Cl6 Cs1 In1 K1 Lu1 in R3; r2SCAN+D3(BJ) (remark: doubtful); directionally averaged hole effective mass (harmonic mean) 1.069 m_0
In1 Ti2 Zn1 in P4/mmm; PET-MAD-S 1.6 (machine-learned potential); min. optical phonon freq. at Γ (imag. as negative) 133.5 cm^-1
K1 La1 Li2 P2 in P-3m1; HSE06; E_f -1.01 eV per atom
Bi1 Cd2 Li4 Mg2 Sb3 in Fmm2; PBEsol; atomic volume 24.5 A^3/atom
InHCl in Immm, on the lattice of InHBr; PBEsol (remark: doubtful); min. optical phonon freq. at Γ (imag. as negative) -77.63 cm^-1
Rh3 Sb1 in Pm-3m, with the lattice vectors of VRh₃; r²SCAN; electron-phonon interaction constant lambda 0.155; 300 K electron mean free path 15.38 nm
As2 Cr1 Cu3 in P-4m2; LDA (remark: doubtful); E_f 0.03 eV per atom
Ta2WCN2 in Cm; r²SCAN (remark: doubtful); direction-averaged ωp 1.599 eV
Ruddlesden-Popper Ba₂SnO₄ in I4/mmm, under uniaxial strain of +1% in the [001] direction; r²SCAN; atomic volume 16.5 A^3/atom; vs experimental value: unstrained Ba2SnO4 (I4/mmm): volume = 16.17 Å³/atom (diffraction)
Al2 Ga3 P5 in Imm2; r²SCAN; min. optical phonon freq. at Γ (imag. as negative) 89.48 cm^-1; Tr(κL)/3 at 300 K 42.43 W m-1 K-1; mean κ_lat of the monoisotopic crystal at T = 300 K 43.55 W m-1 K-1
Br4 Cs1 Ge1 Rb1 in I4mm; HSE06; atomic volume 38.6 A^3/atom
Sb2 Se1 Y3 in P-3m1; TM; atomic volume 27.2 A^3/atom
Al1 In1 N2 in R3m; DD-r2SCANH; calculated energy gap 2.04 eV; vs experimental value: Al0.5In0.5N (alloy, wurtzite, P63mc): optical gap = 2.56 eV (film, sputtered on sapphire, degenerate n-type 10^20-10^21 cm-3, Burstein-Moss shifted)
Cu1 Hf1 Ti1 in I4mm; PBEsol; K0 133 GPa
Mo1 Si1 W2 in Ama2, with the lattice vectors of V₂MoSi; HSE06; calculated energy gap 0.00 eV
Hg2 Mn2 Se1 Te3 in P3m1; PBEsol (remark: not the ground state); single-crystal elastic constant C13 32.63 GPa; single-crystal elastic constant C33 66.23 GPa; single-crystal elastic constant C44 9.84 GPa; largest local spin magnetic moment μ_spin 4.390 μB; Poisson's ratio (Hill) 0.380; longitudinal wave velocity of the polycrystalline aggregate 2.992 km s⁻¹
AuCu3-type YTl3 in Pm-3m; SCAN; atomic volume 25.9 A^3/atom; vs experimental value: volume = 25.63 Å³/atom (diffraction)
W2Ru3Ir3 in Amm2; PBEsol; K0 368 GPa
Cd3 Hg1 Mg2 Se6 in P3m1; PET-OMat-S (machine-learned potential); E_f -0.76 eV per atom
Mo1 Nb1 Pd1 in P4/nmm; PBEsol; min. optical phonon freq. at Γ (imag. as negative) 103.9 cm^-1
Br4 Rb2 S1 in I4/mmm; LDA; directionally averaged hole effective mass (harmonic mean) 3.640 m_0; Hill shear modulus 8.89 GPa; isotropic Young's modulus in the Voigt–Reuss–Hill (VRH) scheme 22.26 GPa; single-crystal elastic constant C11 27.47 GPa; single-crystal elastic constant C12 8.35 GPa
Ba4 S3 Sr2 Te3 in Cm; TM; directionally averaged hole effective mass (harmonic mean) 0.485 m_0
β-cristobalite SiO₂ in I-42d, strained +1.2% in shear between [110] and [001]; r²SCAN; min. optical phonon freq. at Γ (imag. as negative) 138.1 cm^-1; Tr(κL)/3 at 300 K 11.24 W m-1 K-1; lattice thermal conductivity κ⊥ (normal to c) at 300 K 11.60 W m-1 K-1; κL,c(300 K) 10.54 W m-1 K-1; mean κ_lat of the monoisotopic crystal at T = 300 K 11.26 W m-1 K-1; vs experimental value: unstrained SiO2 (amorphous, fused quartz): thermal conductivity = 1.38 W/(m K) (300 K); unstrained SiO2 (quartz, P3121): thermal conductivity = 7.44 W/(m K) (single crystal, in the basal plane, 255.4 K); unstrained SiO2 (α-quartz, P3121): thermal conductivity = 12 W/(m K) (along c, 273 K)
Ag1 V3 in Cmmm; HSE12s (remark: doubtful: it relaxed to a cell whose proportions differ from the given one's by over 8%); density of states within about 0.2 eV of the Fermi energy 0.679 states/eV per atom; average electron speed at the Fermi level 4.409 10⁵ m/s; Hill shear modulus 46.44 GPa; isotropic Young's modulus in the Voigt–Reuss–Hill (VRH) scheme 127.8 GPa; Poisson's ratio (Hill) 0.376; longitudinal wave velocity of the polycrystalline aggregate 5.513 km s⁻¹